Simulation summary

DFT-r2SCAN predicts that Co8RuS8 [Fm-3m] has a K/G of 1.54, a longitudinal acoustic velocity of 6.33 km s⁻¹, a v$_{t}$ of 3.73 km s⁻¹, a Debye sound velocity v$_{D}$ of 4.14 km s⁻¹, a Debye characteristic temperature of 512 K and a κ$_{min}$ of 1.3 W m⁻¹ K⁻¹.

DFT-r2SCAN predicts that orthorhombic Ga$_{13}$Nb$_{5}$ [Cmmm] (remark: metallic, and in good metals electrons carry most of the heat) has a K/G of 1.41, a longitudinal acoustic velocity of 5.80 km s⁻¹, a v$_{t}$ of 3.50 km s⁻¹, a Debye sound velocity v$_{D}$ of 3.87 km s⁻¹, a Debye characteristic temperature of 459 K and a κ$_{min}$ of 1.1 W m⁻¹ K⁻¹.

DFT-r2SCAN predicts that monoclinic NiHfScSi$_{2}$ [C2/m] (remark: metallic, and in good metals electrons carry most of the heat) has a K/G of 1.65, a longitudinal acoustic velocity of 6.16 km s⁻¹, a v$_{t}$ of 3.56 km s⁻¹, a Debye sound velocity v$_{D}$ of 3.96 km s⁻¹, a Debye characteristic temperature of 471 K and a κ$_{min}$ of 1.2 W m⁻¹ K⁻¹.

DFT-r2SCAN predicts that bcc chromium metal has a K/G of 0.88, a longitudinal acoustic velocity of 6.38 km s⁻¹, a v$_{t}$ of 4.29 km s⁻¹, a Debye sound velocity v$_{D}$ of 4.69 km s⁻¹, a Debye characteristic temperature of 594 K and a κ$_{min}$ of 1.5 W m⁻¹ K⁻¹. Experimentally, it has a longitudinal speed of sound of 6.608 km/s (polycrystal, 293 K), a transverse speed of sound of 4.005 km/s (polycrystal, 293 K) and a Debye temperature of 630 K (calorimetric, low-temperature limit).

DFT-r2SCAN gives Ti2Mn2CoIrSi2 [P-4m2] a K/G of 1.70, a longitudinal acoustic velocity of 7.09 km s⁻¹, a v$_{t}$ of 4.07 km s⁻¹, a Debye sound velocity v$_{D}$ of 4.52 km s⁻¹, a Debye characteristic temperature of 586 K and a κ$_{min}$ of 1.6 W m⁻¹ K⁻¹.

DFT-r2SCAN predicts that orthorhombic Bi$_{2}$CaO$_{4}$ [Imma] has a K/G of 4.81, a longitudinal acoustic velocity of 4.40 km s⁻¹, a v$_{t}$ of 1.77 km s⁻¹, a Debye sound velocity v$_{D}$ of 2.01 km s⁻¹, a Debye characteristic temperature of 233 K and a κ$_{min}$ of 0.67 W m⁻¹ K⁻¹.

DFT-r2SCAN predicts that rhombohedral GaZnCu$_{2}$Y$_{4}$ [R-3m] (remark: metallic, and in good metals electrons carry most of the heat) has a K/G of 1.93, a longitudinal acoustic velocity of 4.52 km s⁻¹, a v$_{t}$ of 2.50 km s⁻¹, a Debye sound velocity v$_{D}$ of 2.79 km s⁻¹, a Debye characteristic temperature of 297 K and a κ$_{min}$ of 0.68 W m⁻¹ K⁻¹.

r2SCAN+U+rVV10 predicts that trigonal MoOF [P3m1] has a K/G of 1.57, a longitudinal acoustic velocity of 4.81 km s⁻¹, a v$_{t}$ of 2.82 km s⁻¹, a Debye sound velocity v$_{D}$ of 3.13 km s⁻¹, a Debye characteristic temperature of 399 K and a κ$_{min}$ of 1.1 W m⁻¹ K⁻¹.

r2SCAN+U+rVV10 predicts that hexagonal V$_{3}$Tl$_{5}$Cl$_{12}$ [P-62m] (remark: metallic, and in good metals electrons carry most of the heat) has a K/G of 2.87, a longitudinal acoustic velocity of 2.91 km s⁻¹, a v$_{t}$ of 1.42 km s⁻¹, a Debye sound velocity v$_{D}$ of 1.59 km s⁻¹, a Debye characteristic temperature of 159 K and a κ$_{min}$ of 0.36 W m⁻¹ K⁻¹.

DFT-r2SCAN gives tetragonal Zn$_{3}$AuY$_{4}$ [P4/mmm] (remark: metallic, and in good metals electrons carry most of the heat) a K/G of 1.88, a longitudinal acoustic velocity of 4.21 km s⁻¹, a v$_{t}$ of 2.35 km s⁻¹, a Debye sound velocity v$_{D}$ of 2.62 km s⁻¹, a Debye characteristic temperature of 275 K and a κ$_{min}$ of 0.62 W m⁻¹ K⁻¹.

DFT-r2SCAN gives rhombohedral GaRhRu$_{2}$Sc$_{4}$ [R-3m] (remark: metallic, and in good metals electrons carry most of the heat) a K/G of 2.77, a longitudinal acoustic velocity of 5.41 km s⁻¹, a v$_{t}$ of 2.67 km s⁻¹, a Debye sound velocity v$_{D}$ of 3.00 km s⁻¹, a Debye characteristic temperature of 348 K and a κ$_{min}$ of 0.91 W m⁻¹ K⁻¹.

r2SCAN+U+rVV10 predicts that monoclinic C$_{4}$H$_{12}$CoO$_{9}$ [Cc] has a K/G of 1.85, a longitudinal acoustic velocity of 4.63 km s⁻¹, a v$_{t}$ of 2.59 km s⁻¹, a Debye sound velocity v$_{D}$ of 2.88 km s⁻¹, a Debye characteristic temperature of 423 K and a κ$_{min}$ of 1.3 W m⁻¹ K⁻¹.